Computed values

formula, space group, system, method, remark, calculated energy band gap [eV], experiment
InGaAl2P4, P-4m2, -, r2SCANh, -, 2.35, -
FePdCu2, P4mm, +1% uniaxial strain along [100], PBEsol+DMFT, -, 0.00, -
IO2F, Cc, +3% biaxial strain in the (010) plane, HSE06+D3(BJ), doubtful: it relaxed to a cell whose proportions differ from the given one's by over 8%, 4.36, -
WMoIrCo, Pmmm, -1.2% biaxial strain in the (001) plane, HISS, -, 0.00, -
ScZrP, P4/nmm, -, HSE06, -, 0.00, -
ScAl3N4, Amm2, -0.8% uniaxial strain along [010], DD-r2SCANH, -, 4.71, -
Ti2PdZn, I4/mmm, -, PBEsol, -, 0.00, -
wurtzite AlN, P63mc, -1% uniaxial strain along [0001], DD-r2SCANH, -, 6.54, "unstrained AlN (wurtzite, P63mc): band gap = 6.02 eV (298 K)"
InGaSe2, R3m, -, HSE06, -, 0.00, -
Zn5CdS4Te2, Cm, -, HSE06, -, 1.76, -
BaZrN2, P4/nmm, -, HSE06, -, 2.07, "band gap = 1.97 eV (polycrystal, optical absorption edge)"
hexagonal MoSi2, -, -2.4% biaxial strain in the (10-10) plane, WC, -, 0.00, -
CaBiS2Br, C2/m, +1% biaxial strain in the (010) plane, r2SCAN+rVV10, -, 2.28, -
CdZn3Ge2O8, R-3m, on the lattice of CdZn3Sn2O8, HSE06, -, 2.30, -
Sc2InAl2N5, C2/m, -, GW (G0W0 from HSE06), -, 3.28, -
Ca2CO4, Pnma, -, HSE06, -, 5.51, -